Calculated properties

In4Al2PSb5 (space group P3m1, #156), ε_biax = +3% in the (0001) plane
functional: r²SCAN+SOC
E_strain: 17.64 meV per atom
mean in-plane normal stress in the tension-positive convention: 2.845 GPa

CaMnSi2O6 (space group R-3, #148), -2% axial strain in the [11-20] direction
functional: rigid-ion Morse (force field)
average volume per atom: 12.2 Å^3/atom
experiment: unstrained CaMnSi2O6 (C2/c): volume 11.65 Å³/atom (diffraction)

fct CoPt, ε = +2% along [001], all other strain components zero
functional: SevenNet-l3i5 (machine-learned potential)
E_strain: 5.026 meV per atom
uniaxial stress (tension positive): 5.867 GPa

ZrIrSb (space group F-43m, #216), ε_biax = -1.2% in the (001) plane
functional: r2SCAN
E_strain: 5.373 meV per atom
mean in-plane normal stress in the tension-positive convention: -3.402 GPa

TiPd5 (space group Cmmm, #65)
functional: PBEsol
E_form: -0.50 eV per atom

Nb4CN (space group P-3m1)
functional: SevenNet-l3i5 (machine-learned potential)
Voigt–Reuss–Hill shear modulus: 81.81 GPa
aggregate Young's modulus Y (VRH): 218.3 GPa
single-crystal elastic constant C11: 321.7 GPa
single-crystal elastic constant C12: 120.0 GPa
single-crystal elastic constant C13: 183.7 GPa
single-crystal elastic constant C33: 399.4 GPa

MoCu2Ag (space group P4/mmm, #123), at the lattice parameters of MoPt2Ag
functional: PBEsol
density of states within about 0.2 eV of the Fermi energy: 0.637 states/eV per atom
Fermi velocity averaged over the Fermi surface: 4.243 10⁵ m/s
Drude plasma energy ħω_p averaged over directions: 5.358 eV
ab-plane unscreened plasma frequency: 6.040 eV
orientation-averaged ρλ product: 10.16 10⁻¹⁶ Ω m²
basal-plane resistivity scaling figure of merit (ρ0λ): 8.205 10⁻¹⁶ Ω m²

CaHgIn2F10 (space group P-1, #2)
functional: LDA
remark: doubtful
directional harmonic mean hole mass ⟨1/mh*⟩⁻¹: 4.526 m₀

K2PdS2 (space group Immm, #71)
functional: r²SCAN+D3(BJ)
remark: without LO-TO splitting
ω_max(Γ): 328 cm-1

KInC2O6 (space group R-3, #148), ε_biax = +1.6% in the (0001) plane
functional: r²SCAN+D3(BJ)-ATM
average volume per atom: 13.1 Å^3/atom

In6P2AsSb3 (space group P3m1)
functional: HISS
calculated band gap Eg: 0.27 eV

WTi2S2Se4 (space group Cm, #8)
functional: rVV10
remark: without LO-TO splitting
ω_max(Γ): 369 cm-1

HfZrSnN (space group P-6m2, #187)
functional: LDA+SOC
density of states within about 0.2 eV of the Fermi energy: 0.409 states/eV per atom

C11b FeAl2
functional: PET-OMAD-S (machine-learned potential)
remark: without LO-TO splitting
ω_max(Γ): 449 cm-1

LaScTa2O8 (space group C2, #5), ε_biax = -1% in the (100) plane
functional: r2SCAN
average volume per atom: 12.3 Å^3/atom

Cd6S3SeTe2 (space group P3m1, #156)
functional: PBEsol
E_form: -0.51 eV per atom